MgAl2O7B2 (R-3c, rhombohedral) by the Bethe-Salpeter equation (on r2SCAN's bands) -> lowest singlet exciton binding energy from the Bethe–Salpeter equation 1.360 eV, first bright exciton energy above S1 0.000 meV, energy difference ΔE between the first non-dark singlet state and the lowest singlet state 0.000 meV, total oscillator strength of the lowest bright exciton 1.27 per nm³, oscillator strength f of the lowest-energy bright exciton, maximized over light polarization 1.9 per nm³, E(S1) − E(T1) 273.8 meV
Os2SbAsTe2 (P21) by r²SCAN -> density ρ 10.76 g/cm3, E_coh per atom 4.55 eV/atom
Zn13Mn2Ta4 (P4mm, tetragonal) by r²SCAN -> enthalpy of formation -0.03 eV/atom
CeCoAs (F-43m) by GGA-PBE -> enthalpy of formation -0.78 eV/atom
Ta2SrCs2O7 (I4/mmm, tetragonal) by r2SCAN+rVV10 -> density ρ 7.21 g/cm3, energy above the convex hull of competing phases -37 meV/atom, E_coh per atom 6.37 eV/atom
MnCu2P2O7 (C2/c, monoclinic) by r2SCAN+U -> maximum on-site magnetic moment 4.29 μ_B, spontaneous magnetization 0.00 T, min(E_non-FM) − EFM -1 meV per magnetic atom
scheelite-type calcium molybdate (I41/a, tetragonal) by HSE -> computed minimum vertical gap between the valence and conduction bands 5.07 eV, density ρ 4.22 g/cm3 [experiment: band gap 4.76 eV (single crystal, optical absorption edge), density 4.256 g/cm³ (powellite, tetragonal, X-ray)]
CaCl2·6H2O (P321, trigonal) by r2SCAN+D3 -> computed energy band gap 5.57 eV
FeMnHf (Imma, orthorhombic) by GGA-PBEsol -> maximum on-site magnetic moment 1.42 μ_B, spontaneous magnetization 0.61 T, modulus of the electron spin polarization P(EF) 14 %, min(E_non-FM) − EFM 33 meV per magnetic atom
Mn3Na4Si2O9 (Cm, monoclinic) by r2SCAN+U -> density ρ 3.27 g/cm3, energy above the convex hull of competing phases 46 meV/atom
Rb2NaFe2S4 (C2/m) by r²SCAN -> volume per atom 26.2 Å³ per atom
AgRb2F5 (F222, orthorhombic) by r²SCAN -> net spin moment 0.00 μB per atom
BaP2N4 (I-4m2, tetragonal) by r²SCAN -> ε∞ (r2SCAN) 3.75
Tl3VS4 (I-43m) by r²SCAN -> density ρ 6.02 g/cm3, energy above the convex hull of competing phases -95 meV/atom, E_coh per atom 3.58 eV/atom [experiment: density 6.22 g/cm³ (cubic, single crystal, 298 K)]
Rb2BiAuO4 (P-1) by r²SCAN -> modulus of rigidity (G) 13 GPa, E 33 GPa
MnLiSb (F-43m, cubic) by r2SCAN+rVV10 -> maximum on-site magnetic moment 4.14 μ_B, spontaneous magnetization 0.00 T, min(E_non-FM) − EFM -125 meV per magnetic atom
RbCu2I3 (Cmcm) by HSE -> computed minimum vertical gap between the valence and conduction bands 3.16 eV
CoF3 (C2/m) by r2SCAN+U -> density ρ 2.90 g/cm3 [experiment: CoF3 (phase not stated): density 3.88 g/cm³ (hexagonal crystals)]
MoCr3Mg2O8 (R-3m, rhombohedral) by r²SCAN -> net spin moment 0.43 μB per atom
NiHgK2F6 (Fm-3m, cubic) by r2SCAN+U -> volume per atom 15.4 Å³ per atom
LaIrZn2 (Cmcm) by r²SCAN -> enthalpy of formation -0.55 eV/atom
NbO(PO4) (niobyl phosphate) (C2, monoclinic) by G0W0 from r2SCAN, before the exciton -> computed Eg (G0W0, no excitonic correction) 5.32 eV
Rb2TeSe4 (Cmcm, orthorhombic) by r2SCAN+rVV10 -> net spin moment 0.00 μB per atom
WI3 (P63/mcm) by r2SCAN+U+rVV10 -> volume per atom 37.2 Å³ per atom